HSE06+D3(BJ) predicts that monoclinic C28H22O2S4 [P2_1/c] (remark: doubtful: the cell isn't fully relaxed) has an electron band mass of 3.02 m_e. DFT-PBEsol gives LuAl2GaN4 [Cmmm] (remark: without LO-TO splitting) a top zone-centre optical mode of 729 cm^-1. PET-OMAD-S (machine-learned potential) gives PdAuIn [I4mm] a formation enthalpy of -0.32 eV atom⁻¹. DFT-PBEsol predicts that tetragonal GaAu4 [I-42m] has a formation enthalpy of 0.02 eV atom⁻¹. DFT (LDA) gives rhombohedral Al3SbO7 [R3m] (on the lattice of Al3PO7) an electron band mass of 0.51 m_e. DFT-PBEsol predicts that orthorhombic Zn3SnS2Se2 [Cmm2] (remark: doubtful: the gap is so narrow that the bands may be inverted) has an electron band mass of 0.26 m_e. DFT-r2SCAN predicts that trigonal Ge3Si2C [P3m1] has a volume per atom of 18.0 Å^3/atom. DFT-HSE06 gives tetragonal Au2SrBaS2Br2 [P4mm] a calculated E_g of 0.00 eV. MACE-MPA-0 (machine-learned potential) gives Cd3Hg2ZnTe6 [P3m1] an elastic tensor component C44 of 10.86 GPa, a ν (Hill average) of 0.335, a longitudinal wave speed c_L in a polycrystal of 2.920 km/s, an isotropic aggregate V_S of 1.455 km/s and a Debye temperature Θ_D from the average sound velocity of 147.7 K. DFT-r2SCAN predicts that Mg2Y3In [P-3m1] has an a of 5.343 Å, a cell parameter along the c axis of 6.554 Å, a ρ of 4.408 g/cm3 and a mean NN distance of 3.216 Å. DFT-HSE06 gives hexagonal MoTiSeTe3 [P-6m2] a mean density of states in a window of roughly ±0.4 eV centred on E_F of 0.241 states/eV per atom. AM05 predicts that beta-cristobalite-type germanium dioxide [I-42d] has a calculated direct band gap of 4.088 eV. As measured, GeO2 (rutile, P42/mnm) has a band gap of 4.6 eV (single crystal, spectroscopic ellipsometry). HSE06+D3(BJ) predicts that triclinic C12H8Br2AuN4 [P-1] (at 10 GPa) has a volume per atom of 9.3 Å^3/atom. DFT-HSE06 gives cubic PbNiLuLi [F-43m] (+1.5% biaxial strain in the (001) plane, other dimensions held) a mean NN distance of 2.854 Å, a minimum first-shell coordination distance d_min of Li of 2.854 Å and a maximum first-shell bond length around lithium of 2.854 Å. r2SCAN+D3(BJ) predicts that orthorhombic UO2Br [Cmcm] (+2.4% uniaxial strain along [100], other dimensions held) has a total magnetic moment per atom of 0.25 μB/atom. DFT-r2SCAN predicts that orthorhombic Zr2HfN [Immm] (+1.5% biaxial strain in the (001) plane) has an a of 3.403 Å, a length of lattice vector b of 4.435 Å, a cell parameter along the c axis of 9.787 Å, a ρ of 8.431 g/cm3, a mean NN distance of 2.248 Å and a minimum first-shell coordination distance d_min of Zr of 2.278 Å.